Simulation summary

According to PET-OMat-S (machine-learned potential), WPt6Ga [P4/mmm] (remark: without LO-TO splitting) has a maximum zone-center phonon frequency (no LO-TO splitting) of 175 cm⁻¹.
According to GGA-PBEsol, Cd2Pb [Fm-3m] (remark: without LO-TO splitting) has a maximum zone-center phonon frequency (no LO-TO splitting) of 94 cm⁻¹.
At the GGA-PBEsol level, Pd5In2 [Cccm] (remark: without LO-TO splitting) shows a maximum zone-center phonon frequency (no LO-TO splitting) of 219 cm⁻¹.
According to HSE06+D3, carbonyl sulphide [R3m] (remark: without LO-TO splitting) has a maximum zone-center phonon frequency (no LO-TO splitting) of 2103 cm⁻¹. Experimentally, COS (R3m) has a highest zone-centre phonon of 2004 cm⁻¹ (film, 65 K, infrared transmission at normal incidence).
According to MACE-MPA-0 (machine-learned potential), Y4CuSeS2 [P2/m] (remark: without LO-TO splitting) has a maximum zone-center phonon frequency (no LO-TO splitting) of 245 cm⁻¹.
According to PET-OMat-S (machine-learned potential), Pb3HgZn3S7 [R3m] (remark: without LO-TO splitting) has a maximum zone-center phonon frequency (no LO-TO splitting) of 299 cm⁻¹.
According to GGA-PBEsol, Sc4AuCu2Ga [R-3m] (remark: without LO-TO splitting) has a maximum zone-center phonon frequency (no LO-TO splitting) of 232 cm⁻¹.
At the MACE-MPA-0 (machine-learned potential) level, copper metagermanate [R3c] (remark: without LO-TO splitting) shows a maximum zone-center phonon frequency (no LO-TO splitting) of 589 cm⁻¹. As measured, CuGeO3 (orthorhombic, non-dimerized, Pmma) has a highest zone-centre phonon of 890.9 cm⁻¹ (single crystal, inelastic neutron scattering).
According to r²SCAN+D3(BJ), As2S2Se [R3m] (remark: without LO-TO splitting) has a maximum zone-center phonon frequency (no LO-TO splitting) of 320 cm⁻¹.
According to GGA-PBEsol, UNi4Al [F-43m] (+1% (001) biaxial strain) (remark: without LO-TO splitting) has a maximum zone-center phonon frequency (no LO-TO splitting) of 376 cm⁻¹.
At the PET-OMat-S (machine-learned potential) level, TiTaCu5Pt [Pmm2] (remark: without LO-TO splitting) shows a maximum zone-center phonon frequency (no LO-TO splitting) of 263 cm⁻¹.
At the rVV10 level, C4Cl4S3 [P-1] (remark: without LO-TO splitting) shows a maximum zone-center phonon frequency (no LO-TO splitting) of 1376 cm⁻¹.
At the HSE06 level, potassium antimony hexafluoride [R-3] (remark: without LO-TO splitting) shows a maximum zone-center phonon frequency (no LO-TO splitting) of 646 cm⁻¹.
According to r²SCAN+rVV10, carbon dioxide [P4_2/mnm] (under an applied pressure of 1 GPa) (remark: without LO-TO splitting) has a maximum zone-center phonon frequency (no LO-TO splitting) of 2367 cm⁻¹. Experimentally, CO2 (alpha-CO2 (cubic), Pa-3) has a highest zone-centre phonon of 2344 cm⁻¹ (film, 65 K, infrared transmission spectroscopy).
According to MACE-MPA-0 (machine-learned potential), Ta2Co8NiGa [P3m1] (remark: without LO-TO splitting) has a maximum zone-center phonon frequency (no LO-TO splitting) of 340 cm⁻¹.
According to MACE-MPA-0 (machine-learned potential), NaVCoP2 [I-4m2] (remark: without LO-TO splitting) has a maximum zone-center phonon frequency (no LO-TO splitting) of 318 cm⁻¹.